formula & symmetry & system & method & remark & ω$_{max}$(Γ) [1/cm] & measured \\
\hline
PTa & I4$_1$md, #109 & - & SevenNet-l3i5 (machine-learned potential) & without LO-TO splitting & 328 & highest zone-centre phonon = 411 cm⁻¹ (single crystal, Raman at room temperature) \\
Al$_3$As$_2$Bi$_5$In$_4$ & R3m, #160 & - & PET-OMat-S (machine-learned potential) & without LO-TO splitting & 323 & - \\
Ni$_2$Ti & Cmcm, #63 & -1% uniaxial strain along [010] & DFT-r2SCAN & without LO-TO splitting & 292 & - \\
1T-Se$_2$Ta & - & +1.6% uniaxial strain along [11-20] & BEEF-vdW & without LO-TO splitting & 254 & - \\
AlMo$_4$Ti$_5$ & P4/mmm, #123 & - & MACE-MPA-0 (machine-learned potential) & without LO-TO splitting & 279 & - \\
MgYAuGa & F-43m & +2% uniaxial strain along [110], other dimensions held & DFT-PBEsol & without LO-TO splitting & 215 & - \\
S$_2$SnTe$_2$Ti & P3m1, #156 & on the lattice of ZrSnS2Te2 & HSE06+D3(BJ) & without LO-TO splitting & 317 & - \\
CuInSc$_2$ & P4/mmm, #123 & at 1 GPa & DFT-r2SCAN & doubtful; without LO-TO splitting & 240 & - \\
Ba4Hf3SnO12 & P4/mmm & - & DFT-PBEsol & without LO-TO splitting & 733 & - \\
AuCuMgSn & F-43m, #216 & - & BEEF-vdW & without LO-TO splitting & 180 & - \\
Cu$_4$NbRh & F-43m, #216 & at 6 GPa & HSE12 & without LO-TO splitting & 401 & - \\
B$_2$Se$_4$Sr & Cccm, #66 & - & PET-OMAD-S+D3(BJ) (machine-learned potential) & without LO-TO splitting & 721 & - \\
BaLaO2Cl & P4mm & - & PET-MAD-S 1.6+D3(BJ) (machine-learned potential) & without LO-TO splitting & 391 & - \\
CuGaMg$_2$Se$_4$ & I-42m, #121 & - & PET-OMat-S (machine-learned potential) & without LO-TO splitting & 291 & - \\
Ag$_7$Co & I4/mmm, #139 & on the lattice of CoPd7 & MACE-MPA-0 (machine-learned potential) & without LO-TO splitting & 232 & - \\
Hf$_2$Pb$_3$Zr & Cmmm, #65 & - & DFT-r2SCAN & without LO-TO splitting & 197 & - \\